Computed values

ReBa₂H₇ [Cm, monoclinic] | WC | CBM effective mass: 0.80 m_e
Ga₂NiRh₃ [P-3m1, trigonal] | vdW-DF2 | net spin moment: 0.23 μB/atom
CdPo [F-43m, cubic] | OFR2 | mean atomic volume: 37.2 Å^3/atom; vs experiment: volume = 37.01 Å³/atom (diffraction)
MnBeGeSiAs4 [I-4] | WC | calculated energy gap: 0.00 eV
GaZr₄O₂S [P-6m2, hexagonal] | r²SCAN | volumetric mass density: 6.780 g/cm^3 | mean NN distance: 2.440 Å | unit-cell edge length a: 3.189 Å | c lattice constant: 13.87 Å | mean distance between the oxygen site and the 6 closest atoms: 2.343 Å
RbSrSbCl6 [P312] | MS-B86bl | formation energy per atom: -1.65 eV/atom
Si₃GeSn₂ [I-4m2, tetragonal], (001)-plane biaxial strain: +3%, cell clamped out of plane | GGA-PBEsol | strain energy per atom: 19.36 meV per atom | direction-averaged in-plane stress σip (positive for tension): 3.908 GPa
CuZr2 [C2/m], at 5 GPa | HSE | calculated energy gap: 0.00 eV; vs experiment: CuZr2 (I4/mmm) at ambient pressure: band gap = 0 eV (a metal, no gap)
NbTa₂Ti₃C₆ [P-3m1, trigonal] | mBEEF (remark: doubtful: it includes the strain energy of another functional's geometry) | formation energy per atom: -0.81 eV/atom
PtVTa₂ [P4/mmm, tetragonal] | r²SCAN | formation energy per atom: -0.35 eV/atom
PdTiZr [I4mm, tetragonal] | MS2 | calculated energy gap: 0.00 eV
GaNiBa [P6₃/mmc, hexagonal] | r2SCAN+rVV10 | DOS within ~0.2 eV of EF: 0.972 states/eV per atom